When Bi1 Na2 Te4 Y1 (P2/m) (under biaxial strain of -1% in the (100) plane) is calculated with DFT-PBEsol (remark: without LO-TO splitting), the ω_max(Γ) is 173 cm^-1.
We ran MACE-MPA-0 (machine-learned potential) on Ag1 Ga1 Zn5 (P4/mmm) (remark: without LO-TO splitting) and found that its ω_max(Γ) is 160 cm^-1.
When TaNi2Si2 (I4/mmm) (at 10 GPa) is calculated with DFT-PBEsol (remark: without LO-TO splitting), the ω_max(Γ) is 602 cm^-1.
We ran DFT-PBEsol on Ba2NiTeO6 (Fm-3m) (remark: not the ground state; without LO-TO splitting) and found that its ω_max(Γ) is 627 cm^-1. In experiments on Ba2NiTeO6 (R-3m), the highest zone-centre phonon is 752 cm⁻¹ (polycrystal, 300 K, Raman).
When N3 Ru1 Ti1 W1 (P-6) is calculated with MACE-MPA-0 (machine-learned potential) (remark: without LO-TO splitting), the ω_max(Γ) is 427 cm^-1.
When F6 Na1 Rh1 (R-3) is calculated with SevenNet-l3i5 (machine-learned potential) (remark: without LO-TO splitting), the ω_max(Γ) is 583 cm^-1.
We ran HISS+SOC on Cs2 F4 Sr1 (I4/mmm) (under biaxial strain of +1% in the (001) plane) (remark: without LO-TO splitting) and found that its ω_max(Γ) is 340 cm^-1.
We ran DFT (r2SCAN) on Al3 As1 Sb2 (P3m1) (under biaxial strain of -2.4% in the (0001) plane) (remark: without LO-TO splitting) and found that its ω_max(Γ) is 371 cm^-1.
We ran DFT-PBEsol on hexagonal LiO (P6₃/mmc) (under biaxial strain of +0.8% in the (0001) plane) (remark: without LO-TO splitting) and found that its ω_max(Γ) is 829 cm^-1. In experiments on unstrained LiO (P63/mmc), the highest zone-centre phonon is 788 cm⁻¹ (powder, Raman).
When Ga1 La3 Zn2 (P4/mmm) (under biaxial strain of +1.5% in the (100) plane) is calculated with hybrid DFT (HSE06) (remark: without LO-TO splitting), the ω_max(Γ) is 117 cm^-1.
When Ba2AgCu (R3m) (-2% biaxial strain in the (11-20) plane) is calculated with DFT (r2SCAN) (remark: without LO-TO splitting), the ω_max(Γ) is 144 cm^-1.
We ran DFT (LDA) on Ge2 Mn1 Se1 Te2 (P3m1) (remark: not the ground state; without LO-TO splitting) and found that its ω_max(Γ) is 181 cm^-1.
When Al1 Li2 Se4 Tl1 (I-4) (under biaxial strain of -1% in the (001) plane) is calculated with DFT-PBEsol (remark: without LO-TO splitting), the ω_max(Γ) is 376 cm^-1.
When VCrIr3Mn3 (P-6m2) is calculated with DFT-PBEsol (remark: without LO-TO splitting), the ω_max(Γ) is 294 cm^-1.
We ran DFT (r2SCAN) on La3 S6 Y1 (P3m1) (remark: without LO-TO splitting) and found that its ω_max(Γ) is 292 cm^-1.
We ran CHGNet 0.3.0 (machine-learned potential) on Gd2BiO2 (I4/mmm) (-2% biaxial strain in the (001) plane) (remark: without LO-TO splitting) and found that its ω_max(Γ) is 465 cm^-1.
When Ba1 Cr1 F6 (R-3m) is calculated with DFT (r2SCAN) (remark: without LO-TO splitting), the ω_max(Γ) is 618 cm^-1.
We ran HSE06+D3(BJ) on Al2 S3 (C2/m) (under biaxial strain of -3% in the (001) plane) (remark: without LO-TO splitting) and found that its ω_max(Γ) is 587 cm^-1.
We ran HSE06+D3(BJ) on paraguanajuatite (Bi₂Se₃) (remark: without LO-TO splitting) and found that its ω_max(Γ) is 192 cm^-1. In experiments on it, the highest zone-centre phonon is 180 cm⁻¹ (bulk A1g(2) mode, cooled in He-flow cryostat, Raman scattering).
We ran PET-OMat-S+D3(BJ) (machine-learned potential) on InGaSe2I2 (Cm) (-0.75% biaxial strain in the (010) plane) (remark: without LO-TO splitting) and found that its ω_max(Γ) is 250 cm^-1.
We ran DFT (r2SCAN) on Ag2 Cs1 F6 Rh1 (R-3) (remark: without LO-TO splitting) and found that its ω_max(Γ) is 516 cm^-1.
We ran PET-MAD-S 1.6 (machine-learned potential) on Ge1 Mo2 (P4/nmm) (using the Ti₂Ge cell parameters) (remark: without LO-TO splitting) and found that its ω_max(Γ) is 237 cm^-1.
We ran DFT-PBEsol on Ag1 Zn1 Zr2 (Pmm2) (remark: without LO-TO splitting) and found that its ω_max(Γ) is 206 cm^-1.
When TaSnSe2 (P-6m2) is calculated with PET-MAD-S 1.6 (machine-learned potential) (remark: without LO-TO splitting), the ω_max(Γ) is 258 cm^-1.
We ran DFT (r2SCAN) on GeSn4C (Cm) (at 1.5 GPa) (remark: without LO-TO splitting) and found that its ω_max(Γ) is 610 cm^-1.
When Bi1 In2 P1 (I-42d) is calculated with PET-OMAD-S (machine-learned potential) (remark: without LO-TO splitting), the ω_max(Γ) is 300 cm^-1.
When Fr2 I5 Mo1 O1 (I4mm) is calculated with hybrid DFT (HSE06) (remark: not the ground state; without LO-TO splitting), the ω_max(Γ) is 1027 cm^-1.
We ran DFT (r2SCAN) on Al5 As3 N2 (I-4m2) (remark: without LO-TO splitting) and found that its ω_max(Γ) is 580 cm^-1.
We ran DFT (r2SCAN) on Br1 Cl2 H1 Rb4 (P2/m) (uniaxial [100] strain of +1%, laterally clamped) (remark: without LO-TO splitting) and found that its ω_max(Γ) is 443 cm^-1.
When Rb2Ca2SbBi (P4mm) (on the lattice of K2Ca2SbBi) is calculated with DFT-PBEsol (remark: without LO-TO splitting), the ω_max(Γ) is 201 cm^-1.
When La1 Pd1 Si1 (I4₁md) is calculated with DFT-PBEsol (remark: without LO-TO splitting), the ω_max(Γ) is 324 cm^-1.
When Pt1 Ru3 Y2 (R-3m) is calculated with hybrid DFT (HSE06) (remark: without LO-TO splitting), the ω_max(Γ) is 249 cm^-1.